crystal, space group, theory, remark, result, lab value
tetragonal Fe2As, No. 129, r2SCAN meta-GGA, -, bulk elastic modulus 114 GPa, bulk modulus = 168.6 GPa (high-pressure synchrotron X-ray diffraction)
cubic BaZrO3, -, vdW-DF2, without LO-TO splitting, ω_max(Γ) 466 cm-1, "highest zone-centre phonon = 516 cm⁻¹ (cubic perovskite, single crystal, infrared reflectivity with Kramers-Kronig analysis)"
monoclinic K2Si2O5, No. 9, DFT-LDA, -, unit cell dimension a 16.245 Å; unit cell dimension b 11.053 Å; cell parameter along the c axis 9.816 Å; lattice angle β 116.59 °, -
cubic UO2, -, DFT (PBE), -, magnetization M 0.67 μ_B/atom, -
hexagonal Ti2GaN, No. 194, revPBE+D3, -, unit cell dimension a 2.956 Å; cell parameter along the c axis 13.117 Å, a = 3 Å
Fe2P-type Pd2Si, -, BEEF-vdW, -, magnetization M 0.00 μ_B/atom, -
δ-MoN, P63mc, rev-vdW-DF2, -, unit cell dimension a 5.722 Å; cell parameter along the c axis 5.652 Å, "a = 5.725, c = 5.608 Å (hexagonal, superstructure cell with doubled axes)"
Heusler Ni2NbGa, -, DFT (PBE), -, atomic volume 13.4 Å³ per atom, -